Within PBEsol+D3(BJ), Hg2ZnSb2 (space group P3m1, trigonal) (+0.5% biaxial strain in the (0001) plane) is found to have a density of states within about 0.2 eV of the Fermi energy of 0.423 states/eV per atom. Within r²SCAN+D3(BJ), Ga4TeSeS2 (space group P1, triclinic) is found to have an average volume per atom of 24.7 Å3/atom. CV2 (space group Pbcn, orthorhombic) (+1% uniaxial strain along [100]) was studied in DFT-PBEsol, where its average volume per atom equals 10.7 Å3/atom. In the lab, unstrained CV2 (Pbcn) shows a volume of 10.99 Å³/atom (diffraction). SbInF6 (space group R-3, rhombohedral) (-1.5% biaxial strain in the (0001) plane) was studied in DFT-r2SCAN, where its cell parameter a equals 5.309 Å, its lattice constant c equals 15.40 Å, its volumetric mass density equals 4.645 g/cm³, its average nearest-neighbor distance equals 2.103 Å, its shortest F–neighbor distance in the first coordination shell equals 2.090 Å and its maximum first-shell bond length around fluorine equals 2.190 Å. PtNiGeSi (space group P4mm, tetragonal) was studied in DFT (LDA), where its enthalpy of formation equals -0.40 eV/atom. Within DFT-r2SCAN, Sc2Hg3Sb4 (space group P-43m) (+3.6% uniaxial strain along [110]) is found to have a volumetric mass density of 6.762 g/cm³, an average nearest-neighbor distance of 2.856 Å, a shortest Sc–neighbor distance in the first coordination shell of 2.852 Å, a maximum first-shell bond length around scandium of 2.879 Å and a strain averaged over the two transverse directions of -1.387 %. Ge4SeTe3 (space group Pmc21) (+3% biaxial strain in the (001) plane) was studied in evGW0@r²SCAN, where its calculated VBM–CBM gap equals 0.64 eV. ZrAg5 (space group P4/mmm, tetragonal) was studied in DFT-HSE06, where its density of states within about 0.2 eV of the Fermi energy equals 0.445 states/eV per atom. Within MACE-MPA-0 (machine-learned potential), MnRh2Ga (space group Fm-3m, cubic) is found to have a VRH shear modulus G of 79.25 GPa, a VRH-averaged elastic modulus E of 209.0 GPa, an elastic modulus C11 of 259.4 GPa, an elastic modulus C12 of 158.3 GPa, an elastic modulus C44 of 107.1 GPa and a Hill-averaged Poisson ratio of 0.319. Mg5Zr3 (space group I4/mmm, tetragonal) was studied in MACE-MPA-0 (machine-learned potential) (remark: without LO-TO splitting), where its highest optical phonon frequency at Γ equals 240 1/cm. Within DFT-r2SCAN, Hg3Zn3Se4Te2 (space group P3m1, trigonal) (-3% uniaxial strain along [0001]) (remark: doubtful: the gap is so narrow that the bands may be crossed or inverted) is found to have a calculated lowest direct bandgap of 0.139 eV. Within SCAN+rVV10, Pb7S5Se2 (space group C2/m) (remark: doubtful: it includes the strain energy of another functional's geometry) is found to have an enthalpy of formation of -0.60 eV/atom. CaAuBi (space group P63/mmc, hexagonal) was studied in DFT-r2SCAN, where its average volume per atom equals 27.3 Å3/atom. In experiments on CaAuBi (F-43m), the volume is 26.80 Å³/atom (diffraction). LaRu2CP (space group Cmcm, orthorhombic) was studied in SevenNet-0 (machine-learned potential), where its average volume per atom equals 15.8 Å3/atom. Within PBE0@PBE, In2GaAlO6 (space group Cm, monoclinic) (+0.5% biaxial strain in the (010) plane) is found to have a calculated VBM–CBM gap of 4.02 eV. Within DFT-PBEsol, Ir3CuZn4 (space group Pmmm) (remark: doubtful: it relaxed to a cell whose proportions differ from the given one's by over 8%) is found to have a calculated VBM–CBM gap of 0.00 eV. Within DFT-HSE06, Sr2Ag2CoO2Se2 (space group I4/mmm, tetragonal) is found to have a maximum local spin moment of 2.666 μB. When it is measured, the ordered moment is 3.7 μB (for Co, 5 K, powder neutron diffraction). ScCrIr6 (space group P4/mmm) was studied in DFT-PBEsol, where its density of states within about 0.2 eV of the Fermi energy equals 0.673 states/eV per atom, its VRH shear modulus G equals 183.6 GPa, its VRH-averaged elastic modulus E equals 460.0 GPa, its elastic modulus C11 equals 558.6 GPa, its elastic modulus C12 equals 117.2 GPa and its elastic modulus C13 equals 240.0 GPa. Within DFT-PBEsol, Sr2Pt3AuGa4 (space group P-4m2, tetragonal) is found to have an enthalpy of formation of -0.78 eV/atom. Within DFT-PBEsol, strontium nitride hydride (space group Fd-3m, cubic) (on the lattice of Sr2NF) is found to have a calculated VBM–CBM gap of 1.60 eV. Hf4NbCrN6 (space group Amm2, orthorhombic) was studied in DFT-PBEsol, where its lowest zone-center optical phonon frequency (negative if imaginary) equals 127.4 1/cm. Cu2CdTiSe4 (space group Amm2, orthorhombic) was studied in DFT-r2SCAN, where its volumetric mass density equals 5.325 g/cm³ and its average nearest-neighbor distance equals 2.410 Å. Eu2Rh2Al8SiGe3 (space group I4mm, tetragonal) (at 8 GPa) was studied in DFT-PBEsol, where its cell parameter a equals 5.757 Å, its lattice constant c equals 16.21 Å, its volumetric mass density equals 6.006 g/cm³, its average nearest-neighbor distance equals 2.503 Å, its shortest Si–neighbor distance in the first coordination shell equals 2.317 Å and its maximum first-shell bond length around silicon equals 2.516 Å. Li2Ba2SbBi (space group P-6m2, hexagonal) was studied in DFT (LDA), where its m_e* equals 0.31 mₑ. Within DFT-PBEsol, PtIrNiSi3 (space group Pm, monoclinic) is found to have an enthalpy of formation of -0.62 eV/atom. Within DFT-PBEsol, VPdCoNi (space group Pmmm, orthorhombic) is found to have a volumetric mass density of 9.694 g/cm³, an average nearest-neighbor distance of 2.514 Å, a cell parameter a of 3.526 Å, a b lattice parameter of 3.585 Å, a lattice constant c of 3.726 Å and a Pd-site bond length averaged over the 12 nearest neighbours of 2.555 Å. Zn6SnSSe6 (space group R3m, rhombohedral) was studied in DFT-r2SCAN, where its volumetric mass density equals 4.642 g/cm³, its average nearest-neighbor distance equals 2.400 Å, its cell parameter a equals 3.993 Å, its lattice constant c equals 79.01 Å and its Zn-site bond length averaged over the 6 nearest neighbours equals 3.116 Å. Within r²SCAN-L, C15 NbCo2 (-3.6% uniaxial strain along [111]) (remark: doubtful: the average over energy may be far from the value at the Fermi level itself, and can even change the other way) is found to have a density of states within about 0.2 eV of the Fermi energy of 1.569 states/eV per atom. Within PET-OMat-S+D3(BJ) (machine-learned potential), C4H5NO4S (space group P-1, triclinic) (+3% biaxial strain in the (001) plane) is found to have an average volume per atom of 10.5 Å3/atom. Experimentally, unstrained C4H5NO4S (P-1) has a volume of 10.29 Å³/atom (150 K, diffraction). Within PET-MAD-S 1.6 (machine-learned potential), Rb2CaMgSb2 (space group Ima2, orthorhombic) is found to have an aggregate shear-wave velocity V_S of 1.889 km s⁻¹ and a Debye temperature from elastic constants of 186.8 K. tetragonal calcium titanate (space group I4/mcm, tetragonal) (-4.5% biaxial strain in the (001) plane, other dimensions held) was studied in rigid-ion Morse (force field), where its E_strained − E_unstrained equals 65.12 meV per atom and its direction-averaged in-plane stress σ_ip (positive for tension) equals -23.21 GPa. Within GFN1-xTB (tight binding), InGa4P4Sb (space group Cm, monoclinic) is found to have an average volume per atom of 23.9 Å3/atom.